Computed values

crystal, symmetry, system, measured, functional, theoretical band gap [eV]
N, Cmcm, at 3 GPa, "N2 (Pa-3): optical gap 8.5 eV (film, 6 K, VUV absorption)", optB86b-vdW, 6.18